DFT results

RhAsP (space group P21/c)
functional: HSE06
E_form: -0.8 eV per atom

MoW3Pt4 (space group Fmm2)
functional: PET-OMAD-S (machine-learned potential)
E_form: -0.3 eV per atom

Ni5Pd3B4 (space group Cm)
functional: PBEsol
E_form: -0.2 eV per atom

KNbO3 (space group R-3)
functional: WC
remark: doubtful: it includes the strain energy of another functional's geometry
E_form: -2.6 eV per atom
experimental value: KNbO3 (orthorhombic perovskite, Amm2): formation enthalpy = -1336 kJ/mol (powder, 298 K, oxide melt solution calorimetry with thermochemical cycle)

TiNi5 (space group Cmmm)
functional: r²SCAN
E_form: -0.3 eV per atom

TiAl (space group I41/amd)
functional: MS-B86bl
remark: doubtful: it includes the strain energy of another functional's geometry
E_form: -0.4 eV per atom
experimental value: TiAl (P4/mmm): formation enthalpy = -72.7 kJ/mol

HfTi2Ru6Fe3C3 (space group C2/m)
functional: vdW-DF2
remark: doubtful: it includes the strain energy of another functional's geometry
E_form: -0.2 eV per atom

Na2UO4 (space group Pbam)
functional: HSE06
E_form: -2.8 eV per atom
experimental value: formation enthalpy = -1897.3 kJ/mol (α, 298.15 K, solution calorimetry)

SrMgAg2In2 (space group P-3m1)
functional: WC
remark: doubtful: it includes the strain energy of another functional's geometry
E_form: -0.3 eV per atom

SnGe2SiS8 (space group P2)
functional: WC
remark: doubtful: it includes the strain energy of another functional's geometry
E_form: -0.4 eV per atom

Ag2CuIn4 (space group C2/m)
functional: HSE06
remark: doubtful: it includes the strain energy of another functional's geometry
E_form: 0.0 eV per atom

Sb2SeTe2 (space group P-1)
functional: r2SCAN+D3(BJ)
E_form: -0.2 eV per atom

CsRb3Cd2Sn2Te8 (space group P222)
functional: PET-MAD-S 1.6+D3(BJ) (machine-learned potential)
E_form: -0.8 eV per atom

Co7Cu3 (space group P3m1)
functional: OFR2
remark: doubtful: it includes the strain energy of another functional's geometry
E_form: 0.1 eV per atom

Zr6N2O (space group Pnnm)
functional: MACE-MPA-0 (machine-learned potential)
E_form: -1.4 eV per atom

TiGaAl (space group I4_1/amd)
functional: LDA
E_form: -0.5 eV per atom

PdCuZnAl (space group F-43m)
functional: PBEsol
E_form: -0.5 eV per atom

ZnIn2SeS3 (space group Cm)
functional: HSE06
E_form: -0.7 eV per atom

Au3Cu7 (space group C2/m)
functional: r²SCAN
E_form: 0.0 eV per atom

Ba2HfO4 (space group I4/mmm)
functional: PBEsol
E_form: -3.2 eV per atom

Pd8Se7S (space group P1)
functional: PET-MAD-S 1.6 (machine-learned potential)
E_form: -0.4 eV per atom

Ta3VN4 (space group P-6m2)
functional: SG4
E_form: -1.3 eV per atom

Ga2Al3Sb2P3 (space group Cm)
functional: MACE-MPA-0 (machine-learned potential)
E_form: -0.4 eV per atom

Na2TlPO4 (space group I-42m)
functional: PBEsol
E_form: -2.0 eV per atom